Within DFT (LDA), L12 Pt3In (space group Pm-3m) (+1.6% uniaxial strain along [110]) is found to have an atomic volume of 15.7 Å³/atom. Measurements on unstrained Pt3In (Pm-3m) find a volume of 15.86 Å³/atom (diffraction). Within rev-vdW-DF2, Li$_2$S$_4$Te (space group I$\bar{4}$2m) (remark: doubtful: two programs disagree under rev-vdW-DF2) is found to have an atomic volume of 23.8 Å³/atom.